First-principles data

EAM (force field) predicts that Fe (No. 139) (remark: doubtful) has a B_0 of 102 GPa. Experiment gives Fe (Im-3m) a bulk modulus of 166.9 GPa (single crystal, from literature single-crystal elastic constants). MACE-MPA-0 (machine-learned potential) gives Al₂InGa₃N₃P₃ (No. 157) a B_0 of 88 GPa. DFT (PBEsol) predicts that cubic BaZrO₃ has a B_0 of 163 GPa. DFT-LDA gives zinc-blende CdTe (No. 216) (at the lattice parameters of HgTe) a B_0 of 44 GPa. Measurements on unstrained CdTe (zincblende, F-43m) find a bulk modulus of 42 GPa. r2SCAN meta-GGA gives dhcp Al (No. 194) (P63/mmc before relaxation) a B_0 of 92 GPa. When Al (Fm-3m) is measured, the bulk modulus is 75 GPa (adiabatic). SevenNet-l3i5 (machine-learned potential) gives ordered AlP₀.₅As₀.₅ (No. 160) a B_0 of 76 GPa. AM05 gives CdHgZn₂S₄ (No. 8) a B_0 of 64 GPa. PET-OMat-S+D3(BJ) (machine-learned potential) gives ordered Al₀.₂Ga₀.₈As (No. 82) a B_0 of 68 GPa.